First-principles data

HgSnPb2S4 (P2/m, no. 10), using the Pb2SnHgSe4 cell parameters | HSE | density of states within about 0.2 eV of the Fermi level: 0.028 states/eV per atom
cubic ReO3 (Pm-3m) | PET-MAD-S 1.6 (machine-learned potential) | volume: 13 Å³/atom; vs lab value: volume 13.02 Å³/atom (diffraction)
FeAl2V (Cmme, no. 67) | GGA-PBEsol | volume: 13 Å³/atom
NbTiSr2O6 (I4/m, no. 87) | AM05+U | density of states within about 0.2 eV of the Fermi level: 0.218 states/eV per atom
Ni5Si (Cmmm, no. 65), treated as non-magnetic | LDA (VWN) (remark: doubtful: it includes the strain energy of another functional's geometry) | energy relative to the ferromagnetic start: -3.46 meV per Ni atom
NiPdFePt (P2/m, no. 10) | GGA-PBEsol | lowest optical phonon at the zone centre (negative if imaginary): 74.11 cm⁻¹
Al4Sc2InN7 (R3m, no. 160), -2% isotropic strain within the (0001) plane | evGW0@r2SCAN | calculated smallest direct gap: 2.699 eV
TaNb3W2Mo6 (Immm), at 3 GPa | r²SCAN | longest distance from Nb to its first shell of neighbours: 2.785 Å | change in volume: -1.165 %
AlSrGeH (P3m1, no. 156), +2% isotropic strain within the (10-10) plane | LDA | lowest optical phonon at the zone centre (negative if imaginary): 118.6 cm⁻¹
ZnLa3O (Pm-3m, no. 221) | MACE-MPA-0 (machine-learned potential) | lowest optical phonon at the zone centre (negative if imaginary): 33.72 cm⁻¹
GdS2 (P21/c) | PET-OMat-S (machine-learned potential) | volume: 21 Å³/atom
C16H8Se3 (P212121) | r2SCAN+D3(BJ) | volume: 12 Å³/atom